First-principles data

* As2 O1 Zr6 in C2/m: r2SCAN volume per atom 19 Å^3/atom
* Cu2 Hg1 Se2 Si1 Te2 in C2: r2SCAN volume per atom 25 Å^3/atom
* Nb2GeC MAX phase in P63/mmc: r2SCAN volume per atom 14 Å^3/atom
* 1T-TiSe2 in P-3m1: r2SCAN+rVV10 volume per atom 22 Å^3/atom [experiment: volume = 21.60 Å³/atom (diffraction)]